First-principles data

DFT (PBEsol) predicts that Cs2Ge2Br3I3 [Cm] (-3.6% biaxial strain in the (001) plane, other dimensions held) has an average nearest-neighbor distance ⟨d_NN⟩ of 2.908 angstrom and a maximum first-shell bond length around iodine of 2.792 angstrom.
PBE+U gives orthorhombic MgMn2O4 (magnesium manganese oxide) [Fddd] an atomic volume of 11.3 A^3/atom. In the lab, MgMn2O4 (I41/amd) shows a volume of 10.88 Å³/atom (diffraction).